r2SCAN run on NbZrHfN₃ (Imm2, no. 44) finished: density of states within about 0.2 eV of the Fermi level = 0.302 states/eV per atom
HSE06@PBE run on α-Al2O3 (R-3c), (0001) surface, 4.3 Å film finished: calculated smallest direct gap = 5.067 eV; vs measured: bulk Al2O3 (R-3c): band gap = 9.0 eV
PBE run on Ti₂CN(112̄0) (R3̄m, no. 166), thickness t = 7.6 Å finished: work function = 3.62 eV
SevenNet-0 (machine-learned potential) run on WTi (Pm3̄m, no. 221), point defect V_W⁰, 32-atom simulation cell, W-rich chemical potentials finished: formation energy = 2.59 eV